First-principles data

MgMoF5 (C2/c), substitutional calcium impurity at the magnesium site (Ca_Mg), 1 in 4
functional: DFT-PBEsol
remark: not the ground state
net magnetic moment of the simulation cell (spin only): 12 μ_B
maximum local spin moment: 1.887 μ_B

La3Ru2Cu4 (C2/m)
functional: DFT (r2SCAN)
cell parameter a: 10.98 Å
lattice parameter b: 4.225 Å
c lattice constant: 8.300 Å
density: 7.758 g/cm3
mean nearest-neighbour (NN) spacing: 2.642 Å
angle β between the conventional lattice vectors a and c: 104.0 °

Nb3In (Pm-3n), Hg substituting for In, 1 in 8
functional: M06-SX
density of states N(E) averaged over approximately E_F ± 0.4 eV: 0.887 states/eV per atom

Ag2Al2TeSe3 (Fmm2)
functional: DFT-PBEsol
Voigt–Reuss–Hill shear modulus: 17.07 GPa
VRH Young's modulus: 46.59 GPa
ω_max(Γ) of the simulation cell: 374.3 1/cm
mixing energy relative to AgAlSe2 and AgAlTe2 in the P-4m2 structure: 8.249 meV per atom
Hill-averaged Poisson ratio: 0.365
polycrystalline P-wave velocity: 3.933 km s⁻¹

LaPtSb (P6_3/mmc), substitutional cadmium impurity at the antimony site (Cd_Sb), 1 in 8
functional: DFT-PBEsol
computed energy gap between occupied and unoccupied states: 0.000 eV

Sc2PAs(11-20) surface (P6_3/mmc), 5.6 Å film
functional: DFT (r2SCAN)
IP: 4.41 eV

Nb3Ru(001) surface (Cmcm), 6.8 Å film
functional: DFT (LDA)
density of states N(E) averaged over approximately E_F ± 0.2 eV: 1.036 states/eV per atom

TiTa2VSi8 (C2), neutral silicon vacancy (Vac_Si) (next to 4 Si, 2 Ta, 1 Ti and 1 V), 36-atom cell
functional: WC
density of states N(E) averaged over approximately E_F ± 0.4 eV: 0.448 states/eV per atom

Ba3SrSi8 (P-3m1)
functional: DFT (LDA)
ΔE_f: -0.50 eV atom⁻¹

Pb4CdS3Se2 (I4mm), (100) surface, 8.4 Å film
functional: DFT (LDA)
IP: 4.98 eV

BaMgB2O5 (C2), La substituting for Ba, 1 in 6
functional: hybrid DFT (HSE06)
computed maximum bandgap in the neighbourhood of the Fermi energy: 5.883 eV
computed energy gap between occupied and unoccupied states: 0.000 eV

SrRh6As4 (P-6m2), substitutional antimony impurity at the arsenic site (Sb_As) (9-fold site), 1 in 12
functional: DFT-PBEsol
substitution energy E_sub: 0.48 eV

YbHg(110) surface (Pm-3m), 13.0 Å film
functional: hybrid DFT (HSE06)
remark: doubtful
density of states N(E) averaged over approximately E_F ± 0.2 eV: 0.482 states/eV per atom

D022 Pd3In, substitutional rhenium impurity at the palladium site (Re_Pd) (site 2 of 2), 1 in 24
functional: r2SCAN+SOC
density of states N(E) averaged over approximately E_F ± 0.4 eV: 0.538 states/eV per atom

Hg2SeS (Cm)
functional: DFT (r2SCAN)
computed bandgap: 0.00 eV

Ba2In3Bi2, (100)-oriented film, about 12 Å thick (on the ordered crystal's own axes)
functional: DFT (r2SCAN)
density of states N(E) averaged over approximately E_F ± 0.2 eV: 0.494 states/eV per atom

Sr3NBi (P63/mmc)
functional: GW (G0W0 from HSE06)
computed maximum bandgap in the neighbourhood of the Fermi energy: 0.589 eV
computed energy gap between occupied and unoccupied states: 0.589 eV
experiment: Sr3NBi (Pm-3m): band gap = 0.89 eV (powder, diffuse reflectance)

CaPt3P (Pm), neutral platinum vacancy (V_Pt) (9-fold site), 30-atom cell, from the pure elements
functional: r2SCAN+SOC
remark: doubtful: it includes the strain energy of another functional's geometry
E_form: 1.14 eV

In2MnZr2S6 (C2/m), substitutional zinc impurity at the indium site (Zn_In), 1 in 6
functional: PBEsol+DMFT
remark: not the ground state
maximum long-time d-shell magnetic moment in the paramagnetic phase: 4.725 μ_B
highest instantaneous on-site magnetic moment of the d electrons: 4.755 μ_B

In2SiO5 (P-1), neutral oxygen vacancy (V_O) (site 9 of 10), 32-atom cell, from the pure elements
functional: r2SCAN+D3(BJ)-ATM
E_form: 5.53 eV

La3FeGa3Ge2 (P-62m), (10-10) surface, 18.5 Å film
functional: hybrid DFT (HSE06)
computed bandgap: 0.00 eV

InGa3AlP5 (Imm2), (100) surface, 5.9 Å film
functional: DFT-PBEsol
surface energy γ: 0.91 J/m2

Cu2GeTe3 (Cm), Re substituting for Ge, 1 in 5
functional: DFT-PBEsol
density of states N(E) averaged over approximately E_F ± 0.4 eV: 0.266 states/eV per atom

Y3IrCu2Al3 (P-62m)
functional: AM05
density of states N(E) averaged over approximately E_F ± 0.4 eV: 0.837 states/eV per atom